r²SCAN gives InGaAsP(11-20) surface [No. 160] an ionization potential of 5.13 eV.

r²SCAN predicts that NiGaSn(110) surface [No. 216] (spin-unpolarized) has a work function of 4.63 eV.

r²SCAN predicts that ScTi9N9 [P-1] has a shear modulus of 171 GPa and a Young's modulus of 420 GPa.

G₀W₀@r2SCAN predicts that Sc2In4O9 [No. 165] has a least direct gap by G0W0 from r2SCAN of 4.49 eV and an excess of the least direct gap over the band gap by G0W0 from r2SCAN of 0.13 eV.

derived from DFT (r2SCAN) predicts that Tb3CuSnS7 [No. 173] (remark: 4f levels left out) has a band gap of the r2SCAN run from which G0W0 starts of 1.86 eV.

spin-polarised G₀W₀@HSE06 (with PBEsol+U's spin-orbit coupling added) gives delafossite cuprous chromite a splitting of the conduction edge between the spins by G0W0 from HSE06 with spin-orbit coupling of 0.00 eV, a band gap by G0W0 from HSE06 with spin-orbit coupling of 3.31 eV and a margin from the conduction edge up to the lowest empty d level by G0W0 from HSE06 with spin-orbit coupling of 0.00 eV.

r²SCAN gives Ta2Cr2C3 [No. 166] a largest atomic moment of 1.99 μB, a magnetisation of 0.00 T, a size of the spin polarisation at Fermi level of 0.00 % and a lead of parallel spins over the best other order of -129 meV per magnetic atom.

r²SCAN gives MoRu4Ga3 [No. 139] a volume of 13.8 Å³ per atom.

r2SCAN+rVV10 predicts that Zn5Te4S [P3m1] has a density of 5.48 g/cm³, an energy above competing phases of 53 meV/atom and a cohesive energy of 2.72 eV/atom.

r²SCAN gives Sc2(CN2)3 (scandium carbodiimide) [No. 167] a bulk modulus of 88 GPa.

spin-polarised G₀W₀@r2SCAN (with r2SCAN+U's spin-orbit coupling added) gives pyrophanite (manganese titanate) [No. 148] (start: r²SCAN) a band gap by G0W0 from r2SCAN with spin-orbit coupling of 3.33 eV, a splitting of the conduction edge between the spins by G0W0 from r2SCAN with spin-orbit coupling of 0.00 eV and a margin from the conduction edge up to the lowest empty d level by G0W0 from r2SCAN with spin-orbit coupling of 0.00 eV.

derived from ABINIT (r2SCAN) and from the RPA on formation and cohesion (on r2SCAN's orbitals) predicts that rock-salt yttrium monosulfide [No. 225] has a disagreement between the RPA's formation energy and the functional's of 0.022 eV per atom.

r²SCAN predicts that YCoNi(211) surface [No. 74] has a surface energy of 1.57 J/m².

r²SCAN gives Ti3Zn2Ga [P4/mmm] (remark: the magnetic order is undecided) a largest atomic moment of 0.73 μB, a magnetisation of 0.00 T, a size of the spin polarisation at Fermi level of 0.00 % and a lead of parallel spins over the best other order of -4 meV per magnetic atom.

r2SCAN+U, with a core hole predicts that Cu7Mn11O24 [P1] (element: Cu) has a range of the Cu 2p3/2 binding energies over the sites in r2SCAN+U of 0.48 eV.

the RPA on the bulk modulus (on r2SCAN's orbitals) gives Cu2B2Se3S [C2] a bulk modulus by the RPA of 103.4 GPa.

r2SCAN+U gives Bi3V16O32 [P1] a volume of 11.4 Å³ per atom.

r2SCAN+rVV10 gives the (111) surface of Sr2HfS4 [Pbam] an ionization potential of 4.72 eV.

HSE gives VO2 (vanadium dioxide) [No. 2] (remark: the magnetic order is undecided) a largest atomic moment of 0.76 μB, a magnetisation of 0.34 T and a lead of parallel spins over the best other order of 0.0 meV per magnetic atom.

r²SCAN gives Gd3InO6(21-31) surface [No. 148] a surface energy of 1.25 J/m².

the RPA on the volume (on r2SCAN's orbitals) predicts that ThO2 (thoria) [No. 225] has a volume by the RPA of 14.66 Å³ per atom. Experimentally, it has a volume of 14.57 Å³/atom (diffraction).

diffusion Monte Carlo on cohesion (with LDA's fixed nodes, against r2SCAN+rVV10) gives MgI2·2H2O [C2/m] a correction by diffusion Monte Carlo to the cohesive energy of -0.06 eV per atom.

r2SCAN+U gives Fe3O4 (ferroferric oxide) [No. 74] a density of 5.11 g/cm³. Experimentally, Fe3O4 (Fd-3m) has a density of 5.1 g/cm³ (298 K).

HSE predicts that orthorhombic potassium magnesium chloride has a computed band gap of 6.13 eV.

r²SCAN predicts that ScGa3N4(11-1) surface [No. 8] has a surface energy of 1.61 J/m².

r2SCAN+rVV10 predicts that SrC4H4O6·H2O [P21] has a net moment of 0.00 μB per atom.

r²SCAN gives Fe2Pt(110) surface [No. 139] a work function of 4.83 eV.

PET-OMATPES scaled to r2SCAN, in a cluster expansion on structures that the potential relaxed and DFT didn't gives Zr2Ni3Ga5 [No. 36] (pair: Ga Ni) a disordering temperature by a learned potential's cluster expansion, scaled to DFT of 2150 K, a temperature of full disorder by a learned potential's cluster expansion, scaled to DFT of 2200 K, a share of antisites at 1000 K by a learned potential's cluster expansion, scaled to DFT of 0.0 % and an ordering energy by a learned potential's cluster expansion, scaled to DFT of 160 meV per atom.

r²SCAN gives MgTaOs2 [Fm-3m] a bulk modulus of 245 GPa.

r²SCAN predicts that Hf2CoIn(20-1) surface [No. 12] (spin-unpolarized) has a surface energy of 1.60 J/m².

r²SCAN gives the (001) surface of LaTh2Si6 [I41/amd] a work function of 4.31 eV.

AFQMC on cohesion (with the RPA's size correction) gives Cd2OTe [No. 122] a cohesive energy by AFQMC of 2.62 eV per atom and a share of the cohesive energy that comes from correlation of 52 %.